Formula & Space group & Case & Method & Remark & Result \\
\hline
orthorhombic TaS$_2$Br$_2$ & Fddd & - & r2SCAN & - & magnetic moment per atom 0.0 μ_B/atom \\
tetragonal TiSn$_6$O$_8$ & I$\bar{4}$ & - & r2SCAN+rVV10 & - & modulus of elasticity in shear 18 GPa; Young's modulus of elasticity 44 GPa \\
cubic RhCuAl$_2$ & Fm$\bar{3}$m & (331) facet & r2SCAN+rVV10 & - & workfunction 4.7 eV \\
monoclinic Zr$_2$O$_3$(OH)$_2$ & P2$_1$/c & - & r2SCAN & - & modulus of elasticity in shear 65 GPa; Young's modulus of elasticity 162 GPa \\
orthorhombic Mn$_9$Fe$_{11}$Ge$_{12}$ & Amm2 & - & r2SCAN & - & density 7.68 g/cm³; signed distance to the hull of all other phases (positive above) 50 meV/atom; E$_{coh}$ 4.06 eV atom⁻¹; electronic density of states at the Fermi level N(E$_F$) 0.42 per eV per atom \\
tetragonal LiIn$_5$Se$_8$ & P$\bar{4}$2m & - & r2SCAN+rVV10 & - & bulk modulus K 32 GPa \\
triclinic NbSb$_3$O$_8$ & P$\bar{1}$ & - & PBEsol & - & E$_b$ (hydrogenic donor) 3.0 meV; donor Bohr radius 48.0 Å; acceptor ionisation energy in the hydrogen-like model 8.2 meV; orbit radius of an acceptor-bound hole in the hydrogenic model 17.8 Å; static relative permittivity ε$_r$ screening a point charge 52.3 \\
D03 Ta$_3$W & - & - & r2SCAN & - & modulus of elasticity in shear 75 GPa; Young's modulus of elasticity 202 GPa \\
monoclinic YCu$_2$ScS$_4$ & Pm & - & r2SCAN & - & heat of formation -1.5 eV atom⁻¹ \\
rhombohedral CdCN$_2$ & R$\bar{3}$m & - & r2SCAN & - & density 4.79 g/cm³; signed distance to the hull of all other phases (positive above) -13 meV/atom; E$_{coh}$ 4.59 eV atom⁻¹ \\
triclinic V$_{11}$Se$_{16}$ & P$\bar{1}$ & - & PBEsol & - & bulk modulus K 82 GPa \\
rhombohedral Ga$_{15}$Al$_{16}$Ge$_2$As$_{31}$ & R3m & - & r2SCANh & - & heat of formation -0.5 eV atom⁻¹ \\
tetragonal RbYTe$_4$ & P4/nbm & (001) facet & r2SCAN+rVV10 & - & specific surface energy 0.4 J m⁻² \\
triclinic Nd$_2$Cu(SO$_4$)$_2$(TeO$_3$)$_2$ & P$\bar{1}$ & - & r2SCAN+U & 4f moments left out & magnetic moment per atom 0.0 μ_B/atom \\
orthorhombic BiCu$_2$SbS$_4$ & Pmn2$_1$ & - & r2SCAN+D4 & - & minimum principal converse piezoelectric coefficient d with the field along the polar axis -0.5 pC/N; maximum thickness-shear electromechanical coupling coefficient k² 2.2 %; maximum effective transverse piezoelectric coefficient e$_{31}$,f 0.48 C/m2; highest thin-film figure of merit for energy harvesting (e31,f²/ε) 0.8 GPa \\
CsAg & Fm-3m & - & r2SCAN+rVV10 & - & heat of formation 0.2 eV atom⁻¹ \\
Na2Ni2Mo3O12 & P212121 & - & r2SCAN+U & the magnetic order is undecided & largest site-resolved magnetic moment 1.70 μB; magnetic polarization J 0.00 T; energy gain of the FM state over the most stable alternative spin configuration -2 meV per magnetic atom \\
tetragonal Ca$_2$YAl$_3$Hf$_2$O$_{12}$ & I4$_1$/acd & - & r2SCAN & - & volume per atom 12 Å3/atom \\
hexagonal Ir$_3$AuSn$_4$ & P6$_3$/mmc & - & r2SCAN & - & heat of formation -0.2 eV atom⁻¹ \\
ThGe & P63/mmc & (10-11) surface & r2SCAN & - & specific surface energy 1.8 J m⁻² \\
KCo4Si8 & P-3m1 & - & r2SCAN & - & density 4.21 g/cm³; signed distance to the hull of all other phases (positive above) 73 meV/atom; E$_{coh}$ 4.69 eV atom⁻¹; electronic density of states at the Fermi level N(E$_F$) 0.32 per eV per atom \\
triclinic PbCu$_{16}$Be$_7$Ge$_7$SiTe$_{32}$ & P1 & - & HSEsol & - & theoretical band gap E$_g$ 0.8 eV \\
orthorhombic CaAl$_2$S$_4$ & Fddd & - & an estimate of Ce³⁺'s light (PBEsol ΔSCF and a learned potential's force constants) & - & predicted Stokes shift ΔS of the Ce³⁺ activator 0.18 eV; estimated FWHM of each of the two Ce³⁺ emission bands at 300 K 170 meV \\
orthorhombic Sr$_2$Ru$_2$O$_7$ & Cmc2$_1$ & - & r2SCAN & - & heat of formation -1.9 eV atom⁻¹ \\